First-principles data

In experiments on HoPt2 (Fd-3m), a = 7.591 Å (diffraction). With LDA, we obtain for C15 HoPt$_2$ a unit-cell parameter a of 7.509 angstrom. Calculations on monoclinic gallium trichloride in C2/m, no. 12 with HSE yield a unit-cell parameter a of 12.890 angstrom, a b lattice parameter of 7.516 angstrom, a cell parameter along the c axis of 7.615 angstrom and a crystallographic angle β of 127.86 deg.